Computed values

| formula | symmetry | method | mean atomic volume [Å³ per atom] | expt. |
|---|---|---|---|---|
| Na4P2S6 | C2/m | r2SCAN meta-GGA | 22.7 | - |
| sulvanite-type Cu₃TaSe₄ | - | r2SCAN+rVV10 | 22.1 | - |
| zinc blende MnSe | - | r2SCAN+rVV10 | 24.5 | volume = 24.64 Å³/atom (diffraction) |
| NiSiTe | F-43m | DFT (PBEsol) | 18.0 | - |
| intermetallic ScRh₆Ir₂ | Immm | r2SCAN meta-GGA | 14.4 | - |
| lanthanum yttrium beryllium carbide LaYBe₄C₄ | P4/mmm | r2SCAN meta-GGA | 10.1 | - |
| calcium cadmium germanide CaCd₂Ge₂ | I4/mmm | r2SCAN+rVV10 | 22.5 | - |
| intermetallic ThRh₃ | Pm3̄m | r2SCAN meta-GGA | 17.3 | volume = 17.82 Å³/atom (diffraction) |